Computed values

Crystal	Symmetry	System	Functional	Remark	Result	measured
tetragonal U2PN2	I4/mmm	-	BEEF-vdW	-	density of states N(E) averaged over approximately EF ± 0.2 eV 1.484 states/eV per atom; spin polarization near the Fermi level 99.25 %; maximum spin magnetic moment on a single atom 1.597 μB	U2PN2 (P-3m1): ordered moment 1.7 μB (for U, 4 K, neutron diffraction)
Ga2AlN3	C222	-	r2SCAN	-	unit-cell parameter a 4.461 Å; lattice parameter b 13.38 Å; c 4.457 Å; density 5.205 g/cc; mean nearest-neighbour distance 1.910 Å	-
monoclinic SrCuCrS3	P21/m	spin-parallel state	PBEsol	-	maximum spin magnetic moment on a single atom 2.795 μB	-
triclinic CuFeBr2I2	P1	+1% equibiaxial strain in (010)	r2SCAN+rVV10	doubtful: it relaxed to a cell whose proportions differ from the given one's by over 8%	electron band mass 4.83 m₀	-
tetragonal LiSr2CuO4	P4/mmm	-	PBEsol	-	volume per atom 13 Å3/atom	-
trigonal MgLu2S3	P-3m1	-	PBEsol	-	volume per atom 18 Å3/atom	-
monoclinic RuPN	P21/c	-	N12	doubtful: it includes the strain energy of another functional's geometry	total-energy difference E − E(ordered Pmn21) 106.8 meV atom⁻¹	-
CoMn3	P4/nmm	-	PBEsol	doubtful	bulk modulus K 242 GPa	-
monoclinic MgZnMo2O8	P2	-	LDA	-	volume per atom 11 Å3/atom	-
Sr2Ir4CuSb3	P-4m2	-	HSE06	-	density of states N(E) averaged over approximately EF ± 0.2 eV 0.348 states/eV per atom	-
Ni3Pb4	C2/m	-	MACE-MPA-0 (machine-learned potential)	-	Hill shear modulus 25.17 GPa; E_Hill 67.37 GPa; Poisson's ratio from the Hill-averaged bulk and shear moduli 0.339; longitudinal wave speed cL in a polycrystal 2.997 km/s; polycrystalline shear wave velocity 1.481 km/s; Debye temperature derived from elastic moduli 180.0 K	-
orthorhombic ZrFe5B2	Immm	-	PET-OMat-S (machine-learned potential)	-	Hill shear modulus 91.61 GPa; E_Hill 232.7 GPa; Poisson's ratio from the Hill-averaged bulk and shear moduli 0.270; longitudinal wave speed cL in a polycrystal 6.286 km/s; polycrystalline shear wave velocity 3.528 km/s; Debye temperature derived from elastic moduli 524.7 K	-
hexagonal Ag12Al5Zn	P-62m	-	HISS	-	calculated band-gap energy 0.0 eV	-
chalcopyrite CuInS2	I-42d	at 3 GPa	HSE06	-	volume per atom 21 Å3/atom	CuInS2 (I-42d) at ambient pressure: volume 21.20 Å³/atom (diffraction)
tetragonal CuSbAs2	I-42d	-	SevenNet-0 (machine-learned potential)	-	second-order elastic constant C44 1.77 GPa; Poisson's ratio from the Hill-averaged bulk and shear moduli 0.479; longitudinal wave speed cL in a polycrystal 3.136 km/s; polycrystalline shear wave velocity 0.625 km/s; Debye temperature derived from elastic moduli 72.68 K	-
orthorhombic Ir6Al5Si	Cmmm	lattice parameters set to Co6Al5Si values	r2SCAN	-	density of states N(E) averaged over approximately EF ± 0.4 eV 0.464 states/eV per atom	-